tetragonal Hf1 N3 Ti1 V1 (I4mm) by r²SCAN+rVV10 -> near-Fermi-level density of states (DOS, window half-width ≈ 0.2 eV) 0.487 states/eV per atom
monoclinic Mo1 Pd1 Se4 (P2/m) by rev-vdW-DF2 -> near-Fermi-level density of states (DOS, window half-width ≈ 0.2 eV) 0.685 states/eV per atom
Cu2CoSnS4 (Fmm2), +2% biaxial strain in the (001) plane by PBEsol -> mean atomic volume 18.8 Å3/atom [lab value: unstrained Cu2CoSnS4 (I-42m): volume 19.63 Å³/atom (diffraction)]
monoclinic Hf1 S8 Sn2 Zr1 (C2/m) by MACE-MPA-0+D3(BJ) (machine-learned potential) -> mean atomic volume 22.9 Å3/atom
TiSiO4 (P-3m1) by rigid-ion Morse (force field) -> polycrystalline shear modulus in the Voigt-Reuss-Hill approximation 35.34 GPa, Hill-averaged Young's modulus 95.52 GPa, second-order elastic constant C$_{11}$ 152.8 GPa, second-order elastic constant C$_{12}$ 82.86 GPa, second-order elastic constant C$_{13}$ 74.80 GPa, second-order elastic constant C$_{33}$ 198.4 GPa
CuAlTi2O6 (R3) by HSE06 -> computed minimum direct band gap 2.224 eV
orthorhombic Ge3 N2 O3 (Cmc2$_{1}$) by r2SCAN -> mass per unit volume 5.655 g cm⁻³, average nearest-neighbour interatomic distance 1.857 angstrom, a 3.516 angstrom, lattice constant b 9.800 angstrom, unit-cell parameter c 10.02 angstrom, average distance from the Ge site to its 6 nearest neighbors 1.990 angstrom
defect chalcopyrite cadmium thiogallate by PBE -> mean atomic volume 23.6 Å3/atom [lab value: volume 22.37 Å³/atom (diffraction)]
Y2HfSiO7 (Cm) by HSEsol -> computed electronic band gap 6.23 eV
hexagonal Cr1 Nb1 S4 (P$\bar{6}$m2), +1% (0001) biaxial strain, out-of-plane dimension fixed by PBE (remark: doubtful) -> near-Fermi-level density of states (DOS, window half-width ≈ 0.2 eV) 0.518 states/eV per atom
monoclinic As4 Co1 Cr3 (P2/m) by PBEsol -> E$_{f}$ -0.15 eV/atom
monoclinic Ge13 Sn3 (Cm) by PET-OMat-S (machine-learned potential) -> E$_{f}$ 0.04 eV/atom
3R-silver aluminate, uniaxial strain ∥ [0001]: -2.4% by PET-OMat-S (machine-learned potential) -> lowest optical phonon frequency at Γ (imaginary shown as negative) 101.0 cm^-1
trigonal Cl4 Mo1 N4 Ta4 (P3m1) by rev-vdW-DF2 -> E$_{f}$ -0.59 eV/atom
palladium (Pd), -3% biaxial strain parallel to (001) by GFN1-xTB (tight binding) -> mean atomic volume 15.7 Å3/atom [lab value: unstrained Pd (Fm-3m): volume 14.75 Å³/atom (diffraction)]
B20 CoGe (P213) by rev-vdW-DF2 -> mean atomic volume 12.6 Å3/atom